DFT results

crystal; symmetry; system; experiment; method; volume [Å³ per atom]
Ga2NiCo4Ru; R-3m, #166; -; -; DFT-r2SCAN; 11.8
C8H6Te2; P21/c; -; -; r2SCAN+D3(BJ); 13.4
InCuAg; P-6m2, #187; at 6 GPa; -; DFT-r2SCAN; 16.2
β-W-type InNb3; -; -; volume 18.64 Å³/atom (diffraction); DFT-HSE06; 18.4
Cu5Co; P4/mmm, #123; -; -; MACE-MPA-0 (machine-learned potential); 11.9
SrY2S3; P-3m1; P3m1 order with 17% unlike pairs; -; MACE-MPA-0 (machine-learned potential); 23.1
Ga3In5N4As4; R3m, #160; -; -; DFT-PBEsol; 19.5
Ta2Co3Ag2; R3m; -; -; DFT-r2SCAN; 15.2